DFT results

According to PET-OMAD-S (machine-learned potential), nickel monoaluminide (R-3m, no. 166) has a Poisson's ratio (Voigt–Reuss–Hill average) of 0.325, a v$_L$ (polycrystal) of 6.262 km s⁻¹, a transverse acoustic velocity v$_T$ in polycrystalline form of 3.186 km s⁻¹ and a Θ$_D$ (elastic) of 467.8 K. In the lab, NiAl (Pm-3m) shows a Poisson's ratio of 0.313 (polycrystal, 295 K).

At the PBEsol level, germanium (at 3 GPa) shows a Poisson's ratio (Voigt–Reuss–Hill average) of 0.241, a v$_L$ (polycrystal) of 5.216 km s⁻¹, a transverse acoustic velocity v$_T$ in polycrystalline form of 3.047 km s⁻¹ and a Θ$_D$ (elastic) of 359.5 K. Experiment gives Ge (Fd-3m) at ambient pressure a Poisson's ratio of 0.28, a longitudinal speed of sound of 5.41 km/s and a Debye temperature of 374 K (compiled low-temperature limit). Experiment gives Ge (cubic, Fd-3m) at ambient pressure a transverse speed of sound of 3.2 km/s.

At the LDA level, LiH (Fm-3m) shows a Poisson's ratio (Voigt–Reuss–Hill average) of 0.070, a v$_L$ (polycrystal) of 10.96 km s⁻¹, a transverse acoustic velocity v$_T$ in polycrystalline form of 7.453 km s⁻¹ and a Θ$_D$ (elastic) of 1237 K. In the lab, it shows a Poisson's ratio of 0.086 (polycrystal, 298 K, 7Li isotope, ultrasound), a longitudinal speed of sound of 10.67 km/s (polycrystal, 298 K, 6Li isotope, ultrasound), a transverse speed of sound of 6.7 km/s (polycrystal, 298 K, 7Li isotope, shock waves) and a Debye temperature of 953 K (0 to 300 K, calorimetric, 7Li isotope, average over 0-300 K).

According to PBEsol, zinc-blende CdSe (F-43m) (at 2 GPa) has a Poisson's ratio (Voigt–Reuss–Hill average) of 0.394, a v$_L$ (polycrystal) of 3.698 km s⁻¹, a transverse acoustic velocity v$_T$ in polycrystalline form of 1.549 km s⁻¹ and a Θ$_D$ (elastic) of 173.6 K. Experiment gives CdSe (P63mc) at ambient pressure a Poisson's ratio of 0.38 (polycrystal, 295 K, from pulse-echo speeds of sound), a longitudinal speed of sound of 3.86 km/s (single crystal, 300 K, piezoelectrically active mode) and a Debye temperature of 180 K. Experiment gives CdSe (hexagonal, class 6mm, P63mc) at ambient pressure a transverse speed of sound of 1540 m/s, or 1.54 km/s (piezoelectrically stiffened shear mode v4D).

At the PBEsol level, AlSb (F-43m) (+1.8% shear strain between [001] and [110]) shows a Poisson's ratio (Voigt–Reuss–Hill average) of 0.270, a v$_L$ (polycrystal) of 4.675 km s⁻¹, a transverse acoustic velocity v$_T$ in polycrystalline form of 2.625 km s⁻¹ and a Θ$_D$ (elastic) of 282.5 K. In the lab, unstrained AlSb (F-43m) shows a Poisson's ratio of 0.26 (polycrystal, 298 K), a longitudinal speed of sound of 4.91 km/s and a transverse speed of sound of 2.84 km/s. In the lab, unstrained AlSb (zincblende, F-43m) shows a Debye temperature of 295.4 K (from elastic constants, referred to 0 K).

According to PBEsol, Cu3Au-type PdCu$_3$ has a Poisson's ratio (Voigt–Reuss–Hill average) of 0.351, a v$_L$ (polycrystal) of 5.014 km s⁻¹, a transverse acoustic velocity v$_T$ in polycrystalline form of 2.404 km s⁻¹ and a Θ$_D$ (elastic) of 349.3 K. Experimentally, PdCu3 (disordered fcc (A1), Fm-3m) has a Debye temperature of 323 K (calorimetric).

At the PBEsol level, cubic barium stannate (Pm-3m, no. 221) (at 10 GPa) shows a Poisson's ratio (Voigt–Reuss–Hill average) of 0.260, a v$_L$ (polycrystal) of 6.800 km s⁻¹, a transverse acoustic velocity v$_T$ in polycrystalline form of 3.873 km s⁻¹ and a Θ$_D$ (elastic) of 541.2 K. Experiment gives BaSnO3 (Pm-3m) a Debye temperature of 497 K (single crystal, calorimetric, flux-grown, undoped). Experiment gives BaSnO3 (Pm-3m) at ambient pressure a Poisson's ratio of 0.221 (polycrystal, 95% dense, ultrasonic pulse-echo), a longitudinal speed of sound of 6.373 km/s (polycrystal, 95% dense, ultrasonic pulse-echo) and a transverse speed of sound of 3.82 km/s (polycrystal, 95% dense, 295 K, ultrasonic pulse-echo).

At the r2SCAN level, antiperovskite Ca$_3$GeN shows a Poisson's ratio (Voigt–Reuss–Hill average) of 0.228, a v$_L$ (polycrystal) of 6.065 km s⁻¹, a transverse acoustic velocity v$_T$ in polycrystalline form of 3.600 km s⁻¹ and a Θ$_D$ (elastic) of 423.6 K.